Computed values

Crystal, Space group, Case, experiment, Method, Remark, Theoretical band gap [eV]
YLuGe2O7, C2, -, -, DFT-PBEsol, -, 3.71
C18H14O2Se2, P-1, -, -, GW (G₀W₀@HSE06), -, 2.22
V2Se3, P-31c, using the Cr2Se3 cell parameters, -, DFT-PBEsol, -, 0.00
CdZn2STe2, C222, -1% biaxial strain in the (001) plane, -, DFT-r2SCAN, -, 0.28
C18H10Cl2O2S2, P-1, uniaxial strain ∥ [100]: +0.75%, "unstrained C18H10Cl2O2S2 (P-1): optical gap 2.08 eV (295 K, optical spectroscopy)", DD-PBE0, -, 2.93
WPt2Se3Te3, Cm, external pressure of 4 GPa, -, HSE12s+SOC, -, 0.00
NpCo2Si2, I4/mmm, -, -, DFT-r2SCAN, not the ground state, 0.00
Al2SSe2, Cc, uniaxial strain ∥ [001]: -1%, -, TASK, -, 4.41
C2H6Zn, P2_1/c, external pressure of 2 GPa, -, PBEsol+D3(BJ), -, 4.10
C13H10N4S5, C2, external pressure of 0.5 GPa, -, HSE06+D3(BJ), -, 1.11
Pb3Si3N8, P-6, +1.6% biaxial strain in the (0001) plane, -, DFT-HSE06, -, 1.11
TiNbZn4, F-43m, under biaxial strain of -1.5% in the (001) plane, -, OFR2, -, 0.00
WAs2, C2/m, +0.8% biaxial strain in the (001) plane, -, DFT-r2SCAN, -, 0.00
RuCo2GeSi2, Amm2, uniaxial strain ∥ [001]: -1%, -, PBEsol+DMFT, -, 0.00
V3NiCo4Si4, Pm, -, -, DFT-r2SCAN, doubtful, 0.00
La2Pd5PtSi, Cm, -, -, OFR2, -, 0.00
NaLaZr2O6, C2/c, -, -, DFT-HSE06, -, 5.35
Fe3Si2, R-3m, under biaxial strain of -1.5% in the (0001) plane, -, PBEsol+DMFT, -, 0.00
half-Heusler ScNiSb, F-43m, -, band gap 0.38 eV (Arrhenius fit of resistivity), GW (G₀W₀@PBE), -, 0.66
C14H10, P21, at 6 GPa, -, HSE06+D3(BJ), doubtful: the cell isn't fully relaxed, 3.13
HgI2, R-3m, -, "HgI2 (tetragonal, P42/nmc): band gap 2.13 eV (298 K)", HSE06+D3(BJ), -, 1.95
PbPdBN, P4/nmm, -, -, DFT (LDA), -, 0.00
perovskite YCrO3, -, uniaxial strain ∥ [100]: +1.6%, -, DFT-r2SCAN, not the ground state, 1.96
Co2Au5Si, Pbam, -, -, DFT-PBEsol, -, 0.00